Computed values

ScN (space group P-6m2) by DFT-LDA → total energy with respect to the NaCl-type structure 537.0 meV atom⁻¹
SnIn3Cu2Au2 (space group Pmm2), -0.5% (001) biaxial strain by GGA-PBE → longest center-to-vertex distance in the Cu coordination polyhedron 2.875 Å, relative change in the (001) interplanar spacing 0.465 %
GeBi2S2Te2, 2D sheet, under an in-plane biaxial strain of +0.5% by GGA-PBEsol → E(ε) − E(0) 0.401 meV atom⁻¹, average in-plane stress (tensile positive) 0.609 N/m
ZrCrCN (space group R3m), -1% (0001) biaxial strain by r2SCAN+rVV10 (remark: not the ground state) → average DOS within approximately ±0.2 eV of the Fermi level 0.269 states/eV per atom, Fermi-surface average of vF 3.974 10⁵ m/s, spin polarization P close to the Fermi level 54.71 %, highest spin magnetic moment among all atomic sites 2.732 Bohr magnetons
cubic perovskite SnPbO3 by CHGNet 0.3.0 (machine-learned potential) → volume 14 Å^3/atom; vs expt.: SnPbO3 (Fd-3m): volume = 15.39 Å³/atom (diffraction)
CdTeMoO6 (space group P-421m), +1% biaxial strain in the (001) plane by PBE+D3(BJ) → relative change in the (001) interplanar spacing -0.733 %
AlB3N3As (space group Imm2) by rev-vdW-DF2 → calculated energy band gap 1.0 eV
SnHfSr2O6 (space group I4/m) by revTPSS (remark: doubtful) → hole effective mass mh* harmonically averaged over directions 2.093 m_0
ordered Ni2Ge0.75Si0.25 (space group Pmm2), uniaxial strain ∥ [010]: +1.5% by r2SCAN meta-GGA → volume 11 Å^3/atom
cubic SnBaO3 (space group Pm-3m) by PET-MAD-S 1.6 (machine-learned potential) → bulk modulus K 153 GPa; vs expt.: bulk modulus = 145.87 GPa (ceramic, 298 K, 95% dense, derived from measured E and G)
CdZnO2 (space group R3m), on the lattice of MgZnO2 by r2SCAN meta-GGA → average nearest-neighbour interatomic distance 1.919 Å, mean bond length between the Cd site and its 4 nearest neighbours 2.067 Å
Ga5InP3As3 (space group P3m1), under 1.5 GPa pressure by GGA-PBEsol → calculated energy band gap 0.5 eV
PdPt5Ge2Si (space group Amm2) by GGA-PBEsol → average DOS within approximately ±0.2 eV of the Fermi level 0.220 states/eV per atom
ReMo4 (space group C2/m) by LAK → average DOS within approximately ±0.2 eV of the Fermi level 0.710 states/eV per atom
TaSiC2 (space group P3m1), +1% biaxial strain in the (0001) plane by GGA-PBE → relative change in the (0001) interplanar spacing -0.573 %
Sb6STe8, 2D sheet by HSE03 → calculated energy band gap 0.8 eV
In2AuGaP4 (space group Pmm2) by GGA-PBEsol → average DOS within approximately ±0.2 eV of the Fermi level 0.368 states/eV per atom
HgCdMgSe3 (space group P3m1) by PET-MAD-S 1.6 (machine-learned potential) → lowest zone-center optical phonon frequency (negative if imaginary) 24.77 cm-1
VTiI6 (space group P-31m) by HSEsol → net magnetization 0.4 Bohr magnetons per atom
ordered W0.25Mo0.75S2 (space group Cm) by PET-OMat-S+D3(BJ) (machine-learned potential) → lowest zone-center optical phonon frequency (negative if imaginary) 26.11 cm-1
BiCuLi2 (space group Fm-3m) by DFT-LDA → ρ 7.587 g/cm3, average nearest-neighbour interatomic distance 2.731 Å, lattice parameter along the a axis 6.306 Å, mean bond length between the Cu site and its 8 nearest neighbours 2.731 Å
AlMn3C (space group Pm-3m), FM spin arrangement by TPSS → net magnetization 0.8 Bohr magnetons per atom; vs expt.: AlMn3C (Pm-3m): saturation moment per atom = 0.756 μB
Sn2Pb2Au (space group Ccc2), +1% (001) biaxial strain by r2SCAN meta-GGA → longest center-to-vertex distance in the Au coordination polyhedron 3.026 Å, relative change in the (001) interplanar spacing -1.561 %
YGaAl2N4 (space group P3m1) by MACE-MPA-0 (machine-learned potential) → lowest zone-center optical phonon frequency (negative if imaginary) 48.90 cm-1
CaMn4O8 (space group R-3m) by MS2 → net magnetization 0.8 Bohr magnetons per atom
CsCl-type RbCl, +2.4% biaxial strain parallel to (110), zero out-of-plane strain by RPBE → E(ε) − E(0) 3.913 meV atom⁻¹, ⟨σ∥⟩ (tension positive) 0.560 GPa
VCrS4 (space group P2/m), -1.5% (001) biaxial strain by PBE+D3(BJ) → volume 16 Å^3/atom
LiBS2 (space group P3m1) by DFT-LDA → volume 14 Å^3/atom
gamma-GaSe (space group R3m), -1.2% biaxial strain in the (0001) plane by DFT-LDA (remark: without LO-TO splitting) → highest Γ-point phonon frequency 321 cm-1; vs expt.: unstrained GaSe (γ, R3m): highest zone-centre phonon = 307.4 cm⁻¹ (single crystal, 298 K, A1 mode, Raman scattering)
TaCuS3 (space group Pnma), +1.5% (001) biaxial strain by r2SCAN meta-GGA → E(ε) − E(0) 3.241 meV atom⁻¹, ⟨σ∥⟩ (tension positive) 1.734 GPa
ordered Mg0.5Cd0.5S0.5Se0.5 (space group P3m1), uniaxial strain ∥ [11-20]: +2.4% by GGA-PBEsol → calculated lowest direct bandgap 1.545 eV
AgP2VSe6 (space group C2) by rSCAN → highest spin magnetic moment among all atomic sites 1.936 Bohr magnetons